DFT results

| compound | system | functional | lattice parameter a [Å] | lattice parameter c [Å] | density ρ [g/cm³] | mean nearest-neighbour distance [Å] | minimum first-shell coordination distance d_min of Ta [Å] | largest Ta–ligand distance in the first coordination shell [Å] | lab value |
|---|---|---|---|---|---|---|---|---|---|
| AlTa4C3 MAX phase | +1.2% isotropic strain within the (0001) plane | DFT-r2SCAN | 3.162 | 23.95 | 12.60 | 2.284 | 2.178 | 2.257 | unstrained AlTa4C3 (P63/mmc): a = 3.108, c = 24.057 Å (polycrystal, XRD); unstrained AlTa4C3 (α (413 MAX phase), P63/mmc): density = 12.9 g/cm³ (theoretical density from lattice parameters) |